Na5Li4Ta3S12 (space group Pmn21) | DFT-r2SCAN | volume 24.8 Å3/atom
Bi3La2Te3I9 (space group No. 157) | HSE06 with spin-orbit coupling | HSE06+SOC band gap 0.79 eV | valence-band-edge spin splitting calculated with HSE06 188 meV | Rashba spin-orbit coupling parameter at the top of the valence band in HSE06 1.70 eV Å | HSE06 share of the spin texture along one axis near the VBM 50 % | overall weight of one spin axis in the VB-edge spin texture with the HSE06 hybrid functional 50 % | spin splitting at the bottom of the conduction band with the HSE06 hybrid functional 163 meV
LaSbO2Se (space group No. 107) | DFT-r2SCAN | maximum thickness-extensional electromechanical coupling coefficient k_t² 16.9 % | e33,max 2.83 C m⁻² | hydrostatic piezoelectric charge coefficient 9.7 pC/N
Ga2In2RbP2 (space group No. 71) | DFT-PBEsol | computed E_gap 0.00 eV
Pt4YGe12 (space group No. 204) | DFT-r2SCAN | density ρ 8.99 g/cc | signed distance to the hull of all other phases (positive above) 57 meV per atom | cohesive energy 4.66 eV/atom | total density of states (TDOS) at EF 0.52 per eV per atom
Mg7Sc (space group No. 229) | DFT-r2SCAN | net magnetization 0.00 μB/atom
ScTiO3 (space group Pnma) | r2SCAN+U | net magnetization 0.20 μB/atom
Au2Y3 (space group No. 127) | r2SCAN, from the optical spectrum | ωp,intra 2.17 eV
Li2CN2 (space group No. 139) | DFT-r2SCAN (remark: without LO-TO splitting) | highest phonon wavenumber at q = 0 (without LO–TO splitting) 2058 1/cm [lab value: highest zone-centre phonon 2035 cm⁻¹ (powder, diffuse-reflectance FTIR)]
CdHgO2 (space group No. 12) | r2SCAN with spin-orbit coupling | r2SCAN+SOC band gap 0.95 eV | topologically nontrivial band gap (r2SCAN) 0.00 eV
NaPd3Tl6 (space group P6/mmm) | DFT-r2SCAN | ΔEf -0.10 eV/atom
CrCo2O6 (space group No. 162) | DFT-r2SCAN | density ρ 5.68 g/cc | cohesive energy 4.77 eV/atom | total density of states (TDOS) at EF 0.172 per eV per atom